Calculated properties

[DFT-HSE06] TaMoW2 (#225), on the lattice of TaNbW2: theoretical band gap = 0.00 eV
[mBJ] BSi2P (I-42d), at 4 GPa: theoretical band gap = 0.98 eV
[SOGGA] Ti3In (#139): theoretical band gap = 0.00 eV
[DFT-r2SCAN] CaSr2InO (P4/mmm): theoretical band gap = 0.00 eV
[r2SCAN+rVV10] Ta2O5 (#59): theoretical band gap = 2.80 eV [measured: Ta2O5 (phase not stated): band gap 4.2 eV (300 K)]
[DFT-PBEsol] PdCuSbO (#129): theoretical band gap = 0.00 eV
[DFT-HSE06] RbPBr6 (#12): theoretical band gap = 1.57 eV
[DFT-HSE06] Hf2SbAsBi2 (P4mm): theoretical band gap = 0.00 eV
[PBEsol+DMFT] Fe2Pt3 (#139), on the lattice of Fe2Ni3: theoretical band gap = 0.00 eV
[TPSSh] MgMoN2 (#194): theoretical band gap = 1.21 eV
[DFT-HSE06] Zr2MoAu (#225): theoretical band gap = 0.00 eV
[DFT-PBEsol] Na2CdGeSe4 (#82): theoretical band gap = 1.49 eV
[DFT-HSE06] RuCoGa2 (C2/m): theoretical band gap = 0.00 eV
[DFT-HSE06] Nb2PtPd3 (Pmm2): theoretical band gap = 0.00 eV
[DFT-HSE06] LiZn2GaS4 (#121), at 5 GPa: theoretical band gap = 4.03 eV
[r2SCAN0] SrSbBiO6 (#149), +3% uniaxial strain along [11-20], other dimensions held: theoretical band gap = 3.99 eV
[GFN1-xTB (tight binding)] Si3C (P-3m1), +1% uniaxial strain along [11-20]: theoretical band gap = 0.00 eV
[DFT-PBEsol] Ti2SiC (P4/mmm): theoretical band gap = 0.00 eV
[DFT-PBEsol] CdAl4As4S (#160), +1% biaxial strain in the (10-10) plane: theoretical band gap = 1.29 eV
[OFR2] LuGaB2O6 (#148): theoretical band gap = 4.92 eV
[DFT-HSE06] YMoN3 (Ama2), +1.5% biaxial strain in the (010) plane, other dimensions held: theoretical band gap = 1.95 eV
[HISS] PNO2F6 (#65): theoretical band gap = 6.49 eV
[DFT-HSE06] Ta2VB4 (#71): theoretical band gap = 0.00 eV
[DFT-PBEsol] NbTi2Mo3 (#38): theoretical band gap = 0.00 eV
[RS-DDH] AlB3N4 (#8), +1.6% uniaxial strain along [100]: theoretical band gap = 4.30 eV
[DFT-r2SCAN] Ga3P2As (#119), -3% biaxial strain in the (001) plane: theoretical band gap = 1.41 eV
[optB86b-vdW] W2GaC (#160), +1.2% biaxial strain in the (0001) plane: theoretical band gap = 0.00 eV
[HSEsol] PbSn2ZnS4 (Cm): theoretical band gap = 1.32 eV
[GLLB-SC] ordered BeS0.5Se0.5 (#122), at 5 GPa: theoretical band gap = 4.31 eV
[PBEsol+DMFT] Fe3Al2Pb (#164): theoretical band gap = 0.00 eV
[DFT-HSE06] CdSnP2 (I-42d), on the lattice of CdGeP2: theoretical band gap = 1.66 eV [measured: unstrained CdSnP2 (I-42d): band gap 1.17 eV]
[DFT-r2SCAN] GaAl5P5As (#8), -2% biaxial strain in the (001) plane: theoretical band gap = 1.51 eV